We ran DFT-PBE on CaCu5-type lanthanum pentanickel and found that its magnetic moment per atom is 0.22 μB/atom.
We ran r²SCAN+D3(BJ) on ZrGeTe₄ (#36) (under +0.75% shear between [100] and [001]) and found that its E(ε) − E(0) is 0.114 meV/atom and its shear stress is 0.165 GPa.
When SnSi₃CGe₃ (#8) (+1.5% (001) biaxial strain) is calculated with DFT-PBEsol, the calculated energy band gap is 0.00 eV.
When Al₃Ga₂InAs₆ (#8) (in the InGa₂Al₃P₆ lattice) is calculated with PBEsol+D3(BJ), the calculated energy band gap is 1.03 eV.
When Th2Pd (I4/mcm) (on the lattice of Th2Cu) is calculated with DFT-PBEsol, the lowest zone-center optical phonon frequency (negative if imaginary) is 67.49 cm-1.
When ordered Sn₀.₂₅Si₀.₇₅ (#8) (in the GeSi₃ lattice) is calculated with DFT (LDA), the DOS within ~0.4 eV of EF is 0.165 states/eV per atom.
We ran DFT (LDA) on Al4P3As (Amm2) and found that its atomic volume is 20.6 Å³/atom.
We ran hybrid DFT (HSE06) on cubic strontium hafnate (#221) (pressurized to 4.5 GPa) and found that its calculated direct band gap is 5.666 eV. Experiment gives SrHfO3 (Pnma) a band gap of 6.1 eV (film, spectroscopic ellipsometry).
We ran DFT-PBEsol on bismuth niobate (BiNbO₄) (#65) (pressurized to 4 GPa) and found that its calculated energy band gap is 1.19 eV. As measured, BiNbO4 (phase not stated) at ambient pressure has a band gap of 2.6 eV.
When ZnTlY₃P₄ (#215) is calculated with HSE06@PBE, the calculated energy band gap is 1.46 eV.
When ordered W₀.₅Mo₀.₅N (#164) (+3% biaxial strain parallel to (0001), zero out-of-plane strain) is calculated with DFT-PBE (remark: doubtful), the E(ε) − E(0) is 41.58 meV/atom.
When ordered Si₀.₅Ge₀.₅ (#11) is calculated with DFT-PBE, the calculated energy band gap is 0.53 eV. In experiments on Si0.5Ge0.5 (alloy, amorphous), the optical gap is 1.45 eV (film, hydrogenated a-Si,Ge:H, about 50 at.% Ge, glow discharge, Tauc plot).
We ran DFT-PBEsol on Na3CuO3 (P42/mnm) and found that its atomic volume is 13.3 Å³/atom. Experiment gives Na3CuO3 (Cmce) a volume of 12.85 Å³/atom (diffraction).
When HfWCo (Fmmm) (-1.5% biaxial strain in the (100) plane) is calculated with DFT-PBEsol, the longest center-to-vertex distance in the Co coordination polyhedron is 2.584 Å and the strain perpendicular to the (100) plane is 1.325 %.
When ordered WS₀.₅Se₁.₅ (#164) is calculated with DFT (LDA) (remark: doubtful: it includes the strain energy of another functional's geometry), the energy relative to the ordered P3m1 structure is 1.343 meV/atom.
We ran DFT (r2SCAN) on IrPtGeSi (#6) and found that its DOS within ~0.2 eV of EF is 0.138 states/eV per atom.
We ran DFT-PBEsol on In₂Ag₉Au (#123) (-1.2% (100) biaxial strain) and found that its mean biaxial stress (tension positive) is -1.714 GPa.
When NiCo₆Fe₂Si₃ (#139) (+2% uniaxial deformation along [100], cell otherwise fixed) is calculated with DFT-PBEsol, the calculated energy band gap is 0.00 eV.
We ran DFT-PBE on an isolated sheet of carbon (C) (in-plane uniaxial ε = -2%, ⊥ shortest lattice translation) and found that its lowest zone-center optical phonon frequency (negative if imaginary) is 868.8 cm-1.
When Sn₂Au₃Co₃ (#160) is calculated with DFT (r2SCAN), the magnetic moment per atom is 0.60 μB/atom.
We ran HSE06@PBE on Cs4HgCdTe2 (R-3m) (+1% biaxial strain in the (0001) plane) and found that its calculated energy band gap is 2.27 eV.
When TaSnS4 (Cmmm) (at 3 GPa) is calculated with DFT-PBEsol, the DOS within ~0.2 eV of EF is 0.274 states/eV per atom.
When NaCO₂ (#14) (under uniaxial strain of -0.5% in the [010] direction) is calculated with PET-OMAD-S (machine-learned potential), the E(ε) − E(0) is 0.078 meV/atom and the uniaxial normal stress (compression negative) is -0.417 GPa.
When potassium niobate (KNbO₃) (#221) is calculated with RPBE (remark: doubtful), the electron band mass is 0.40 m₀.
We ran DFT-PBEsol on CdCaF₄ (#65) and found that its lowest zone-center optical phonon frequency (negative if imaginary) is 30.44 cm-1.
We ran DFT-PBE on Sn₃AgAu₂ (#164) and found that its calculated energy band gap is 0.00 eV.
When an isolated sheet of bismuth telluroiodide (BiTeI) (biaxially strained in plane by +1%) is calculated with HSE03, the calculated energy band gap is 1.89 eV.
When TiHfSr₂O₆ (#123) (pressurized to 2.5 GPa) is calculated with DFT-PBEsol, the lattice constant a is 3.997 Å, the unit-cell parameter c is 7.926 Å, the mass per unit volume is 6.526 g cm⁻³, the mean nearest-neighbour distance is 2.121 Å, the shortest Ti–X distance (X in the first shell) is 1.905 Å and the longest center-to-vertex distance in the Ti coordination polyhedron is 1.998 Å.
We ran DFT-PBEsol on BiAs₃Se₂Te₄ (#44) and found that its E_form is 0.03 eV per atom.
We ran DFT-PBE on CoCu₃ (#65) and found that its magnetic moment per atom is 0.35 μB/atom.
When sodium tetrathiostannate (Na₄SnS₄) (#114) (under uniaxial strain of -2% in the [110] direction) is calculated with DFT (LDA), the atomic volume is 22.1 Å³/atom.
We ran DFT-PBE on PbHfSr₂O₆ (#87) and found that its electron band mass is 0.39 m₀.